Simulation summary

Compound  Symmetry  expt.  Method  V/N [A^3/atom]
tetragonal CuOsKP<sub>2</sub>  I-4m2  -  r²SCAN  20
cubic thorium hexaboride  Pm-3m  volume = 9.80 Å³/atom (diffraction)  r²SCAN  10
rhombohedral CsSiI<sub>3</sub>  R3m  -  PBE  45
orthorhombic Bi<sub>2</sub>BaS<sub>4</sub>  Pnma  -  r²SCAN  27
LaLuSc2O6  P21/m  -  r²SCAN  13
orthorhombic CdSr<sub>2</sub>As<sub>2</sub>  Cmc2<sub>1</sub>  volume = 28.52 Å³/atom (150 K, diffraction)  r²SCAN  29
tetragonal In<sub>2</sub>AgPS<sub>2</sub>  I-4m2  -  r2SCAN+rVV10  25
orthorhombic germanium difluoride  Pnma  GeF2 (P212121): volume = 16.73 Å³/atom (diffraction)  r2SCAN+D4  16
monoclinic Cd<sub>2</sub>LiBrCl<sub>4</sub>  Cm  -  r2SCAN+D4  24
hexagonal SnPbNa  P-6m2  -  r²SCAN  28
YNiSi  Pnma  -  r²SCAN  17
cubic Mg<sub>3</sub>SiN  Pm-3m  -  r2SCAN+rVV10  15
rhombohedral Sc<sub>2</sub>(SeO<sub>3</sub>)<sub>3</sub>·3H<sub>2</sub>O  R3c  volume = 12.14 Å³/atom (diffraction)  r²SCAN  12
tetragonal Th<sub>2</sub>PbO<sub>2</sub>  I4/mmm  -  r²SCAN  21
orthorhombic IrPtO<sub>4</sub>  Cmmm  -  PBEsol  11
tetragonal Cu<sub>4</sub>Sc<sub>2</sub>As<sub>5</sub>  I4/mmm  -  r2SCAN+rVV10  16
Bi2TeO4Br2  I4/mmm  -  r2SCAN+rVV10  18
orthorhombic W<sub>2</sub>NaO<sub>6</sub>F  Imma  -  r²SCAN  13
rhombohedral Ca<sub>2</sub>PoI<sub>2</sub>  R-3m  -  HSE06+D3  36
LiMnP  R-3m  -  r²SCAN  16
orthorhombic lead bromochloride  Pnma  -  r²SCAN  28
tetragonal TlLiO<sub>2</sub>  I4<sub>1</sub>/amd  -  r²SCAN  12
trigonal magnesium hydride  P-3m1  MgH2 (P42/mnm): volume = 10.27 Å³/atom (diffraction)  r²SCAN  12
monoclinic Pb<sub>2</sub>LiBr<sub>5</sub>  C2/c  -  r2SCAN+rVV10  28
monoclinic CdBF<sub>4</sub>  C2/m  -  r²SCAN  14
tetragonal Sn<sub>3</sub>PdBa  I4mm  -  r²SCAN  27
cubic PdSiS  P2<sub>1</sub>3  -  r²SCAN  16
CoB2N2  P3m1  -  r²SCAN  7
orthorhombic ReMoHf  Imma  -  r²SCAN  18
tetragonal In<sub>8</sub>MgSr  P4/m  -  PBEsol  26
arsenopyrite-type RuSbTe  -  -  r²SCAN  22
Ni2MnGa  Fm-3m  -  r²SCAN  12